{"compound": "LaZnSi", "space_group": "P6₃/mmc", "method": "MACE-MPA-0 (machine-learned potential)", "shear modulus (VRH average) [GPa]": 49.82, "Young's modulus E in the Hill approximation [GPa]": 120.2, "elastic modulus C11 [GPa]": 148.5, "elastic modulus C12 [GPa]": 34.09, "elastic modulus C13 [GPa]": 37.86, "elastic modulus C33 [GPa]": 103.8}
{"compound": "IrAl2", "space_group": "P-62m", "method": "GGA-PBEsol", "volume [A^3/atom]": 14.4}
{"compound": "Zn₂GeSiSbP₃", "space_group": "P1", "method": "GGA-PBEsol", "formation energy per atom [eV/atom]": -0.15}
{"compound": "CaScPt₂Al", "space_group": "I4̄m2", "method": "HSE", "density of states within about 0.2 eV of the Fermi energy [states/eV per atom]": 0.394}
{"compound": "K₂Pb₂S₃", "space_group": "C2/m", "method": "PET-OMAD-S (machine-learned potential)", "bulk modulus B0 [GPa]": 18}
{"compound": "Ag₂SiTeO₆", "space_group": "R3", "method": "GGA-PBEsol", "remark": "without LO-TO splitting", "highest optical phonon frequency at Γ [cm-1]": 693}
{"compound": "WMoS₄", "space_group": "R3m", "method": "PBEsol+DMFT", "max. long-lived d moment (PM state) [μ_B]": 0.063, "largest instantaneous d-electron local moment [μ_B]": 1.726}
{"compound": "TiTaSb", "space_group": "I4/mmm", "system": "applied [001]–[110] shear of +5.4%", "method": "GGA-PBEsol", "remark": "without LO-TO splitting", "highest optical phonon frequency at Γ [cm-1]": 248}
{"compound": "Mg₇ZnSn₄", "space_group": "P4̄3m", "system": "with the lattice vectors of Mg₇ZnGe₄", "method": "r²SCAN", "lowest zone-center optical phonon frequency (negative if imaginary) [cm-1]": 53.29}
{"compound": "cubic BaFeO3", "space_group": "Pm-3m", "system": "at 6 GPa", "method": "PET-OMat-S (machine-learned potential)", "volume [A^3/atom]": 12.5, "measured": "BaFeO3 (R3m) at ambient pressure: volume 13.08 Å³/atom (293 K, diffraction)"}
{"compound": "Cd₃Zn₂Se₂Te₃", "space_group": "Imm2", "method": "PET-OMat-S (machine-learned potential)", "bulk modulus B0 [GPa]": 41}
{"compound": "Al₃NP₂", "space_group": "P3m1", "system": "(0001) plane strained biaxially by -2%", "method": "r²SCAN", "calculated direct band gap [eV]": 0.425}
{"compound": "KBa₂TlI₆", "space_group": "R3", "method": "PET-MAD-S 1.6 (machine-learned potential)", "formation energy per atom [eV/atom]": -1.86}
{"compound": "CrCdInF₆", "space_group": "P312", "method": "r²SCAN", "remark": "doubtful: two programs disagree under PBEsol", "lattice parameter c [Å]": 5.639}
{"compound": "Zr₄AlAsN₂", "space_group": "P6̄m2", "system": "with the lattice vectors of Ti₄AlAsN₂", "method": "r²SCAN", "density of states within about 0.2 eV of the Fermi energy [states/eV per atom]": 0.283}
{"compound": "RbKAu₂Se₂", "space_group": "P3̄m1", "method": "r²SCAN", "remark": "without LO-TO splitting", "highest optical phonon frequency at Γ [cm-1]": 132}
{"compound": "NbPd₄", "space_group": "I4/m", "method": "r²SCAN", "remark": "without LO-TO splitting", "highest optical phonon frequency at Γ [cm-1]": 198}
{"compound": "ZrNi₂Zn₃", "space_group": "P6/mmm", "method": "r²SCAN", "ρλ product along [001] [10⁻¹⁶ Ω m²]": 8.073}
{"compound": "Zr₂RuN₃", "space_group": "P3̄m1", "method": "r²SCAN", "formation energy per atom [eV/atom]": -1.21}
{"compound": "ZrSn₂S₃Se₃", "space_group": "P3m1", "method": "r²SCAN+D3(BJ)", "remark": "without LO-TO splitting", "highest optical phonon frequency at Γ [cm-1]": 343}
{"compound": "Zn₄SSeTe₂", "space_group": "Cm", "system": "ε_[010] = -1.5%, uniaxial", "method": "HSE", "largest Te–ligand distance in the first coordination shell [Å]": 2.663, "mean strain normal to the load axis [%]": 0.407}
{"compound": "Mg₂NiCu₃", "space_group": "R3̄m", "method": "revTPSS", "remark": "doubtful: it includes the strain energy of another functional's geometry", "formation energy per atom [eV/atom]": -0.11}
{"compound": "NbWSiC₃", "space_group": "P3m1", "method": "HSE", "volume [A^3/atom]": 12.3}
{"compound": "In2SnTeO8", "space_group": "Cmmm", "method": "r²SCANh", "calculated energy band gap [eV]": 2.38}
{"compound": "Rh₃CuAl₂", "space_group": "P4/mmm", "method": "r²SCAN", "volume [A^3/atom]": 13.0}
{"compound": "Ba₂LaRuO₆", "space_group": "R3̄", "system": "+1.5% biaxial strain parallel to (0001), zero out-of-plane strain", "method": "evGW0@r²SCAN", "remark": "not the ground state", "calculated energy band gap [eV]": 2.12}
{"compound": "GaNbO₄", "space_group": "F4̄3m", "method": "MACE-MPA-0 (machine-learned potential)", "shear modulus (VRH average) [GPa]": 16.20, "Young's modulus E in the Hill approximation [GPa]": 45.44, "elastic modulus C11 [GPa]": 90.50, "elastic modulus C12 [GPa]": 71.02, "elastic modulus C44 [GPa]": 22.78, "Poisson's ratio (Voigt–Reuss–Hill average)": 0.402}
{"compound": "Ba2AuN", "space_group": "R3m", "method": "HSE", "formation energy per atom [eV/atom]": -0.54}
{"compound": "LaMn₂AlGaGe", "space_group": "P4mm", "method": "GGA-PBEsol", "volume [A^3/atom]": 17.9}
{"compound": "TiZrCu", "space_group": "I4mm", "method": "GGA-PBEsol", "formation energy per atom [eV/atom]": -0.12}
{"compound": "Co₃CuAl₂", "space_group": "P4mm", "method": "GGA-PBEsol", "magnetization M [Bohr magnetons per atom]": 0.42}
{"compound": "MgCdZn3Te5", "space_group": "R3m", "method": "BLYP", "orientationally averaged effective hole mass (harmonic average) [m0]": 0.226}